Q: What does PBE+D3(BJ) give for 3R-MoS2 (R3m) (+2.25% shear strain between [0001] and [11-20])?
A: The hole mass (harmonic mean over directions) is 0.685 m_e, the energy relative to the unstrained cell is 0.621 meV/atom and the shear stress is 0.512 GPa.
Experiment gives unstrained MoS2 (2H, P63/mmc) a hole mass of 0.8 m_e (in the basal plane, 20 K, ARPES).

Q: What does HSE06@PBE give for rhombohedral perovskite AlBiO3 (-0.75% biaxial strain in the (0001) plane)?
A: The calculated smallest direct gap is 4.065 eV.

Q: What does DFT (PBE) give for Sn2Ge3Si3 (Pm) (-2.4% biaxial strain in the (001) plane)?
A: The volume is 24 Å³ per atom.

Task: estimate the DFT-LDA result for SnPbBr2I2 (Pm) (remark: doubtful: it includes the strain energy of another functional's geometry).
Answer: energy of formation -1.0 eV per atom